A free-standing 2D crystal of rhombohedral HgCdPCl (R3m) (2-layer) was studied in PBE+D3(BJ), where its mean nearest-neighbor separation equals 2.549 angstrom, its separation of the outermost nuclei along the surface normal equals 10.82 angstrom and its mean interlayer spacing ⟨d⟩ equals 7.053 angstrom.
Within PBEsol, the (110) surface of Ba2AgSb (Fm-3m) (11.6 Å film) is found to have an ionization potential of 2.85 eV.
A neutral Li-on-In antisite in LiIn (Pm-3m) (32-atom cell) was studied in PBEsol, where its average outward breathing displacement of the defect's nearest neighbours equals -0.001 angstrom and its largest host-atom relaxation distance equals 0.038 angstrom.
Within PBE+D3(BJ), a Sb substitutional on Sn (Sb_Sn) in 2H-tin disulfide (1 of 9 replaced) is found to have a lattice parameter a of 3.672 angstrom, a cell length c of 5.788 angstrom, a mean dopant–neighbour distance over the 6 closest atoms of 2.632 angstrom and a volume change per atom of 0.094 %.
A (100)-cut slab of InAu3 (≈7 Å thick, Au → Cd substitution at the outermost Au sites) was studied in LDA, where its WF equals 4.42 eV.
When Hf0.5Ti0.5O2 (alloy, Pbcn) is measured, the static permittivity is 33 (293 K, dielectric measurement at 1 kHz). tetragonal ordered Hf0.5Ti0.5O2 (I4_1/a) was studied in PBEsol (remark: doubtful), where its static ε_r equals 31.3.
A neutral vacant In site (Va_In) in zinc-blende indium arsenide (32-atom host supercell, In-rich regime) was studied in r2SCAN, where its E_form equals 3.98 eV.
In2PSb (R3m) was studied in PBE, where its cell volume per atom equals 31.3 Å³ per atom.